Computed values

formula, space group, case, functional, result, experimental value
rock-salt zirconium nitride, -, -, PBEsol, a-axis lattice constant 4.552 angstrom; ρ 7.411 g/cc; average nearest-neighbor distance 2.276 angstrom; average nearest-neighbor distance around Zr (CN = 6) 2.276 angstrom, "a = 4.585 Å (rocksalt, diffraction), density 7.09 g/cm³ (fcc)"
CrB-type calcium monosilicide, #63, "(001) biaxial strain, ε = -0.8%", PBEsol, a-axis lattice constant 4.438 angstrom; lattice constant b 10.57 angstrom; unit-cell edge length c 3.879 angstrom; ρ 2.489 g/cc; average nearest-neighbor distance 2.735 angstrom; shortest bond length from Ca to its first coordination sphere 3.039 angstrom, "CaSi (Cmcm): a = 4.59, b = 10.795, c = 3.91 Å (diffraction, on the paper's own axes); unstrained CaSi (Cmcm): density 2.39 g/cm³"
ordered Ga0.5Al0.5P, #156, -, PBEsol, a-axis lattice constant 3.847 angstrom; unit-cell edge length c 6.334 angstrom; ρ 3.245 g/cc; average nearest-neighbor distance 2.359 angstrom, -
HgS3Zn2, #156, -, PBEsol, a-axis lattice constant 3.893 angstrom; unit-cell edge length c 9.678 angstrom; ρ 5.588 g/cc; average nearest-neighbor distance 2.351 angstrom, -